Computed values

| Compound | Space group | Functional | Result | measured |
|---|---|---|---|---|
| Ru3OsSi4 | Im-3m | DFT (r2SCAN) | volume 12.4 Å^3/atom | - |
| LaGa2N3 | Cmc21 | DFT (r2SCAN) | volume 14.0 Å^3/atom | - |
| CuO | P3221, No. 154 | r2SCAN+U | shear modulus G 47 GPa; Young's modulus (Y) 128 GPa | CuO (C2/c): shear modulus 47 GPa (polycrystal, measured elastic data extrapolated to full density), Young's modulus 125 GPa (polycrystal, measured elastic data extrapolated to full density) |
| Ni2Mn8N9 | Cmmm, No. 65 | DFT (r2SCAN) | volume 9.3 Å^3/atom | - |
| Be4Al3Si5C7N3 | R3m | DFT (r2SCAN) | ε_∞ (r2SCAN) 5.92 | - |
| Zn4Zr3TiN8 | P3m1, No. 156 | DFT (r2SCAN) | ε_∞ (r2SCAN) 8.45 | - |
| NbBe2C2 | P63/mmc, No. 194 | linear response in PBEsol | EPC constant λ 0.79 | - |
| calcium-ferrite-type CaGa2O4 | - | r2SCAN0 | calculated min. direct gap 6.66 eV; calculated band gap with SOC 6.56 eV; density 5.75 g/cm³; energy above the convex hull of competing phases 11 meV per atom | - |
| GaSiCN | P3m1, No. 156 | hybrid DFT (HSE06) | calculated min. direct gap 4.10 eV; calculated band gap with SOC 4.09 eV | - |
| BeSiF6 | R-3 | DFT (r2SCAN) | magnetic moment 0.00 Bohr magnetons per atom | - |
| Mg3N2 | Ia-3 | r2SCAN with independent particles and G0W0's gap, at long wavelengths | long-wavelength birefringence in the independent-particle approximation 0.000; index of refraction n(λ → ∞) at the independent-particle level 2.07 | Mg3N2 (Ia-3): refractive index 2.3 (film, at 886 nm, spectroscopic ellipsometry) |
| AlAs | - | DFT-PBEsol | density 3.70 g/cm³; energy above the convex hull of competing phases -437 meV per atom | density 3.76 g/cm³ (zincblende, calculated from lattice parameter) |
| Zn2Si5O12 | P21, No. 4 | r2SCAN, of the electrons alone, at long wavelengths | birefringence Δn 0.018; refr. index 1.565 | - |
| Sr3CaB8O16 | P2, No. 3 | hybrid DFT (HSE06) | calculated bandgap 6.85 eV | - |
| BaAuO2 | P4/mmm, No. 123 | DFT (r2SCAN) | minimum plasma frequency over polarization directions 0.34 eV; principal plasma energy ratio ħω_p,mid/ħω_p,max 1; solar absorptance of a flat surface 50 %; daylight transmittance at a film thickness of 10 nm 85 %; plasmonic FOM (−Re ε/Im ε) at 633 nm 0.00; R(633 nm) 50 % | - |
| MnBeB3 | Pmn21, No. 31 | DFT (r2SCAN) | volume 7.5 Å^3/atom | - |